LDA run on Ni2NbTi3 (space group P4/mmm, no. 123) finished: calculated Eg = 0.00 eV
PBEsol run on Zr2TaSiC4 (space group P3m1, no. 156), pressurized to 4.5 GPa finished: cell volume per atom = 13.7 Å3/atom
LDA run on BiGaO3 (space group Cm), at 6 GPa finished: ε∞ (isotropic average) = 5.756, static refractive index n(0) averaged over directions = 2.399
HSE06 run on CrP (space group Cmcm, no. 63) finished: lowest Γ-point phonon frequency excluding acoustic modes (imaginary reported as negative) = 129.5 cm⁻¹
HSE06 run on RuTa2 (space group P-3m1, no. 164) finished: calculated Eg = 0.00 eV
MACE-MPA-0 (machine-learned potential) run on CuCNS (space group P6_3mc, no. 186), biaxially strained by +0.5% in the (10-10) plane finished: cell volume per atom = 18.0 Å3/atom [measured: unstrained CuCNS (Pbca): volume 16.53 Å³/atom (diffraction)]
PBEsol run on Ag2SrSe2 (space group P-3m1, no. 164) finished: compression modulus = 57 GPa
AM05 run on Zr3PtRh2Zn3 (space group P-62m) finished: density of states within about 0.2 eV of the Fermi energy = 0.688 states/eV per atom